Computed values

compound  symmetry  functional  remark  volume per atom [Å³/atom]  experiment
BaSi2  P6/mmm  LDA  -  23.7  volume 26.87 Å³/atom (diffraction)
rhombohedral Ga$_{2}$PSb  R-3m  PBE  -  20.7  -
cubic BaSrTi$_{2}$O$_{6}$ (BST50)  Fm-3m  LDA  -  11.9  -
monoclinic TeSe  C2  LDA  -  27.5  -
monoclinic GaIn$_{5}$As$_{6}$  Cm  PET-OMat-S+D3(BJ) (machine-learned potential)  -  27.6  -
MnZn3  P63/mmc  PET-OMat-S (machine-learned potential)  -  14.0  MnZn3 (Pm-3m): volume 14.38 Å³/atom (diffraction)
tetragonal VTiO$_{4}$  P-42$_{1}$m  SevenNet-l3i5 (machine-learned potential)  -  10.5  -
trigonal Cd$_{2}$PI  P3m1  PBEsol  -  30.8  -
monoclinic In$_{6}$As$_{2}$SbP$_{3}$  Cm  PET-OMat-S (machine-learned potential)  -  24.6  -
InSe  Pnnm  PET-MAD-S 1.6 (machine-learned potential)  doubtful: it relaxed to a cell whose proportions differ from the given one's by over 8%  27.5  -
W  Im-3m  PBE  -  16.1  volume 15.85 Å³/atom (298 K, diffraction)
monoclinic Ti$_{2}$GeO$_{6}$  C2  SevenNet-l3i5 (machine-learned potential)  -  18.4  -
tetragonal CoRuTaTi  P4mm  CHGNet 0.3.0 (machine-learned potential)  -  14.7  -
orthorhombic Ga$_{3}$PAsSb  Imm2  PBE  -  24.9  -
ordered In0.5Ga0.25Al0.25As  Pm, No. 6  LDA  -  24.9  -
orthorhombic SiO$_{2}$ (silica)  Pna2$_{1}$  PBEsol  -  15.1  SiO2 (P3221): volume 12.54 Å³/atom (diffraction)
CuInSeS  Cc  PET-OMat-S (machine-learned potential)  -  23.5  -
monoclinic Al$_{2}$Ga$_{2}$AsSb$_{3}$  Pm  PET-OMAD-S (machine-learned potential)  -  27.1  -
rhombohedral NiCoGe$_{2}$Si$_{2}$  R-3m  PET-OMat-S (machine-learned potential)  -  14.1  -
hexagonal MoTiCS  P-6m2  PBE  -  12.7  -
Mg2Zn2SiGeO8  Imm2  rigid-ion Morse (force field)  -  9.9  -
PrAg2Si2  I4/mmm  PBE  -  19.4  volume 19.15 Å³/atom (diffraction)
tetragonal Ni$_{2}$Pd  I4/mmm  MEAM (force field)  -  12.4  -
CdPbSSe  I-4m2  SevenNet-l3i5 (machine-learned potential)  -  25.5  -
orthorhombic Pt$_{3}$Rb$_{2}$S$_{4}$  Fmmm  PBEsol  -  24.7  volume 25.59 Å³/atom (diffraction)
cubic PdCu$_{3}$N  Pm-3m  PBE  -  11.8  -
MnCoF4  Cmmm  PET-OMat-S (machine-learned potential)  not the ground state  12.9  -
monoclinic Au$_{2}$PtAg$_{3}$  C2  r2SCAN  -  16.9  -
triclinic HfGeSi$_{2}$N$_{4}$O$_{2}$  P1  PBE  -  14.1  -
monoclinic Ni$_{2}$GeSi  P2$_{1}$  LDA  -  11.6  -
triclinic Ti$_{2}$ZrSi$_{3}$O$_{12}$  P1  PBEsol  -  16.3  -
trigonal Ga$_{2}$AlLa$_{3}$O$_{9}$  P-3m1  SevenNet-l3i5 (machine-learned potential)  -  11.7  -